| formula | space group | system | method | remark | net moment [μB per atom] | experiment |
|---|---|---|---|---|---|---|
| (001) rock-salt chromium(II) telluride surface | - | thickness t = 17.2 Å | PBE | - | 2.00 | - |
| (100) PtNi<sub>4</sub> surface | C2/m | thickness t = 10.8 Å | PBEsol | - | 0.61 | - |
| (010) CoFe surface | P2<sub>1</sub>/m | thickness t = 12.0 Å | PBE | - | 2.27 | - |
| NiIBr | R3m | - | rev-vdW-DF2 | - | 0.67 | - |
| CuRu<sub>3</sub> | Pm-3m | - | PBEsol | - | 0.35 | - |
| FeCoNi | Imm2 | - | PBEsol | - | 1.62 | Fe0.333Co0.333Ni0.333 (alloy, Fm-3m): saturation moment per atom = 1.702 μB (5 K, SQUID magnetometry) |
| CoC<sub>2</sub>N<sub>2</sub>S<sub>2</sub> | C2/m | isolated sheet, thickness 1 layer | PBE | - | 0.14 | - |
| CoNiH2 | P4/mmm | - | PBEsol | - | 0.31 | - |
| (110) MnFePdNi surface | P4mm | thickness t = 5.7 Å | PW91 | - | 2.00 | - |
| CuCrS2 | R3m | (11-20) surface, 7.0 Å film | LDA+U | - | 0.75 | - |
| hexagonal diiron phosphide | - | - | r²SCAN | - | 1.05 | saturation moment per atom = 0.98 μB (hexagonal) |
| (11-20) Na<sub>2</sub>MnN<sub>2</sub> surface | P-3m1 | thickness t = 8.9 Å | PBEsol | - | 0.32 | - |
| NiFe | P4/mmm | - | PBEsol | - | 1.46 | Fe0.5Ni0.5 (alloy, Fm-3m): saturation moment per atom = 1.56 μB (single crystal, 300 K, disordered, volume magnetization) |
| CoAl | P-6m2 | (11-20) surface, 8.1 Å film | LDA | - | 0.27 | - |
| (110) MnPdNiAl surface | P4mm | thickness t = 8.3 Å | PBE | - | 1.10 | - |
| Fe2GaN | P21 | (100) surface, 4.1 Å film | PBEsol | - | 0.98 | - |
| hexagonal MnNiGe | - | - | PBE | - | 0.96 | - |
| CrNbSe<sub>2</sub>S<sub>2</sub> | - | isolated sheet | PW91 | - | 0.41 | - |
| (110) CoCuAl surface | F-43m | thickness t = 7.7 Å | LDA | - | 0.45 | - |
| Fe<sub>3</sub>CuCo<sub>4</sub>Mn<sub>4</sub>Ni<sub>4</sub> | I4mm | - | PBEsol | - | 1.95 | - |
| CeLaTe<sub>6</sub> | Amm2 | isolated sheet, thickness 1 layer | LDA | - | 0.06 | - |
| CoAgAl<sub>2</sub> | P4mm | - | PBE | - | 0.19 | - |
| FeNiSi | Cmcm | - | PBEsol | not the ground state | 0.60 | - |
| (001) BaFe<sub>2</sub>Se<sub>3</sub> surface | Pnma | thickness t = 8.9 Å | r²SCAN | not the ground state | 1.11 | - |